Calculated properties

| Compound | Symmetry | System | Functional | Remark | Result | expt. |
|---|---|---|---|---|---|---|
| Mg2O3Sr | No. 25 | - | r²SCAN | - | net magnetization 0.00 μB/atom | - |
| CoO5Sr2Y | No. 62 | - | r²SCAN+U | - | ρ 4.86 g cm⁻³; energy above the convex hull of competing phases 53 meV per atom | - |
| Y4MnCoSi4 | P21/m | - | r²SCAN | - | net magnetization 0.00 μB/atom | - |
| Pd8Si | No. 162 | - | r²SCAN | - | net magnetization 0.00 μB/atom | - |
| Be2HfMn2Sc | No. 44 | no spin | r²SCAN | - | heat of formation 0.00 eV/atom | - |
| half-Heusler titanium nickel stannide | - | - | r²SCAN | - | net magnetization 0.00 μB/atom | - |
| calcite-type gallium orthoborate | - | - | r²SCAN | - | average volume per atom 8.6 Å^3/atom | volume 8.53 Å³/atom (100 K, diffraction) |
| Ti3Mo | Fm-3m | - | r²SCAN | - | maximum magnetic moment on an individual atom 1.08 Bohr magnetons; magnetisation μ0M 0.47 T; abs((N_↑ − N_↓)/(N_↑ + N_↓)) at EF 18 % | - |
| O6WZn3 | No. 146 | - | r²SCAN | - | average volume per atom 10.7 Å^3/atom | - |
| CrB-type manganese monoboride | - | - | r²SCAN+DMFT at 600 K with a fixed double counting | - | smaller of the magnetic-ion shares of the valence and conduction band edge states in DMFT, taken as 0 when no gap exists or a wide band sets it 0.00 % | - |
| Al4CuFe3 | No. 139 | - | GGA-PBEsol | - | heat of formation -0.33 eV/atom | - |
| IO6RuSr2 | No. 148 | - | r²SCAN | - | heat of formation -1.80 eV/atom | - |
| Cr2O6Os | No. 136 | - | r²SCAN | - | ρ 7.15 g cm⁻³; energy above the convex hull of competing phases -34 meV per atom; atomisation energy per atom 5.45 eV/atom | - |
| PdPt9 | No. 83 | - | r²SCAN | the magnetic order is undecided | net magnetization 0.25 μB/atom | - |
| C2F8Si | No. 5 | - | optB86b-vdW | - | ρ 2.14 g cm⁻³; energy above the convex hull of competing phases 404 meV per atom | - |
| LaMgO4Y | No. 14 | - | r²SCAN | - | ρ 5.57 g cm⁻³; energy above the convex hull of competing phases 82 meV per atom; atomisation energy per atom 6.48 eV/atom | - |
| Ag2O4RuZn | No. 13 | - | r²SCAN | - | computed VBM–CBM gap 0.00 eV | - |
| AgCo4Zn5 | No. 20 | - | GGA-PBEsol | - | computed VBM–CBM gap 0.00 eV | - |
| PtSe | R-3m | (0001) surface | r²SCAN | - | surface formation energy 0.13 J/m^2 | - |
| Au2GeMoO6 | No. 11 | - | r²SCAN | - | computed min. direct gap 0.34 eV | - |
| Ge3N4 (trigermanium tetranitride) | No. 11 | (001) surface | r²SCAN | - | valence band maximum below the vacuum level 4.44 eV | - |
| Co9NbTa2 | No. 164 | (0001) surface | r²SCAN | - | work function Φ 4.98 eV | - |
| Al15BeFe4Nb4 | No. 115 | double counting: fixed, bands: pbesol, kelvin: 600 | PBEsol+DMFT at 600 K with a fixed double counting, paramagnetic | - | computed paramagnetic-phase band gap from dynamical mean-field theory 0.0 eV; largest screened local moment along one axis from paramagnetic DMFT 1.68 Bohr magnetons; largest unscreened (instantaneous) local moment along one axis within DMFT 2.20 Bohr magnetons | - |
| GaO4Sc3 | No. 14 | - | r²SCAN | - | average volume per atom 12.7 Å^3/atom | - |
| CoPb | P4/nmm | - | r²SCAN | the magnetic order is undecided | net magnetization 0.91 μB/atom | - |
| Cu3O5SbSr | No. 17 | - | r²SCAN | - | ρ 5.73 g cm⁻³; energy above the convex hull of competing phases 75 meV per atom; atomisation energy per atom 4.46 eV/atom | - |
| Na3NiF6 | P21/c | - | a test of r²SCAN's magnetic order (no splitting calculated) | - | average altermagnetic spin splitting (HSE06) 0.000 eV | - |
| CaCuLaMnO6 | No. 7 | - | r²SCAN+rVV10 | - | average volume per atom 10.9 Å^3/atom | - |
| Sr5CoP4 | P-1 | - | r²SCAN | the magnetic order is undecided | maximum magnetic moment on an individual atom 0.80 Bohr magnetons; magnetisation μ0M 0.03 T; abs((N_↑ − N_↓)/(N_↑ + N_↓)) at EF 44 %; energy gain of the FM state over the most stable alternative spin configuration 0.0 meV per magnetic atom | - |
| N5SiW3 | No. 187 | - | r²SCAN | - | average volume per atom 10.0 Å^3/atom | - |
| BiGaGe2 | No. 122 | - | r²SCAN+rVV10 | - | average volume per atom 27.1 Å^3/atom | - |
| Ca3Ti3Cu4 | Pmmn | - | r²SCAN | - | heat of formation -0.10 eV/atom | - |